Simulation summary

orthorhombic CGeLuRu₂ in No. 63 by GGA-PBEsol => ΔE_f -0.4 eV/atom
tetragonal CaGe₂IrMn in No. 119 by HSE => calculated E_gap 0.0 eV
MgGeAs2 in I-42d, at 0.5 GPa by GLLB-SC => electron effective mass m* 0.11 m_0
anti-rutile dititanium nitride, -3% strain applied along the [001] axis by GGA-PBEsol => atomic volume 12 Å³/atom; vs measured: unstrained Ti2N (P42/mnm): volume 12.37 Å³/atom (diffraction)
monoclinic AgAu₈Sn₂ in No. 12, -0.5% strain applied along the [100] axis by SG4 => density of states within about 0.4 eV of the Fermi energy 0.294 states/eV per atom
cubic CsN₂Nb in No. 227 by GGA-PBEsol => strong optical absorption onset E_onset at 10 μm⁻¹ 2.006 eV, reflectivity at 589 nm 33.48 %, index of refraction n for 589 nm light 3.598, index of refraction n for 193 nm light 2.144, optical constant k at λ = 193 nm 1.018
rhombohedral MgSSeSr in No. 160 by GGA-PBEsol => ΔE_f -1.7 eV/atom
tetragonal AgAl₅Cu₄ in No. 123, -2.4% strain applied along the [110] axis by r²SCAN => density of states within about 0.2 eV of the Fermi energy 0.304 states/eV per atom
Magnéli phase O₁₅V₈ by HSE => magnetization M 0.4 μB/atom
tetragonal CoGa₅Hf in No. 123 by r²SCAN => ΔE_f -0.4 eV/atom
orthorhombic Hf₂NiSi₄Ti in No. 25 by r²SCAN => density of states within about 0.2 eV of the Fermi energy 0.417 states/eV per atom
1T-platinum disulfide, biaxially strained by +1% in the (101̄0) plane by HSE06+D3 (remark: doubtful) => orientationally averaged effective hole mass (harmonic average) 0.599 m_0